Computed values

Compound; Space group; System; Functional; Remark; Result; experimental value
Rb3NaW2O8; P-3m1; -; AM05; -; "calculated maximum gap around the Fermi energy 4.999 eV; calculated gap between the highest occupied and lowest unoccupied levels 4.999 eV"; -
NaAuS2O8; P21/c; neutral S interstitial, 48-atom cell; PBEsol0; doubtful; calculated maximum gap around the Fermi energy 2.654 eV; -
ilmenite nickel titanium trioxide; #148; point defect Pt_Ni, 1/8 substitution; DFT-HSE06; "not the ground state; doubtful"; calculated maximum gap around the Fermi energy 1.788 eV; -
Ga2Al2NP3; Pm; -; DFT-HSE06; -; "calculated maximum gap around the Fermi energy 1.430 eV; calculated gap between the highest occupied and lowest unoccupied levels 1.430 eV"; -
Bi2Ge3O9; P63/m; -; DD-r²SCANH; -; "calculated maximum gap around the Fermi energy 5.624 eV; calculated gap between the highest occupied and lowest unoccupied levels 5.624 eV"; -
moganite (silicon(IV) oxide); -; point defect H_O (site 1 of 3), 1/24 substitution; DD-RSH-CAM; doubtful; calculated maximum gap around the Fermi energy 5.342 eV; undoped SiO2 (amorphous): band gap 9.1 eV
Na4AgI5; R-3m; neutral Na vacancy (site 2 of 2), 30-atom cell; DFT-HSE06; -; "calculated maximum gap around the Fermi energy 3.611 eV; calculated gap between the highest occupied and lowest unoccupied levels 0.000 eV; total magnetization of the cell 1 μ_B; largest local spin magnetic moment μ_spin 0.149 μ_B"; -
Ta2WMoO11; R3m; Zr substituting for Ta (site 2 of 2), 1 in 4; DFT-HSE06; -; "calculated maximum gap around the Fermi energy 3.094 eV; calculated gap between the highest occupied and lowest unoccupied levels 0.098 eV; total magnetization of the cell 1 μ_B; largest local spin magnetic moment μ_spin 0.334 μ_B"; -
In3Ga5P8; #8; -; DFT-PBEsol; -; "calculated maximum gap around the Fermi energy 0.808 eV; calculated gap between the highest occupied and lowest unoccupied levels 0.808 eV"; -
wolframite-type scandium orthoniobate; #13; point defect In_Sc, 1/4 substitution; revPBE0; -; "calculated maximum gap around the Fermi energy 5.908 eV; calculated gap between the highest occupied and lowest unoccupied levels 5.908 eV"; undoped ScNbO4 (monoclinic wolframite-type, P2/c): band gap 4.8 eV (powder, UV-vis diffuse reflectance)
Ag3PS4; Pmn21; Ga substituting for Ag (site 1 of 2), 1 in 12; rev-vdW-DF2; -; "calculated maximum gap around the Fermi energy 1.423 eV; calculated gap between the highest occupied and lowest unoccupied levels 1.423 eV"; undoped Ag3PS4 (Pmn21): band gap 2.43 eV (powder, diffuse reflectance)
Na4NiTeO6; #2; point defect Vac_O^0 (site 3 of 6), 48-atom host supercell; SCAN+rVV10; -; "calculated maximum gap around the Fermi energy 2.184 eV; calculated gap between the highest occupied and lowest unoccupied levels 2.184 eV"; -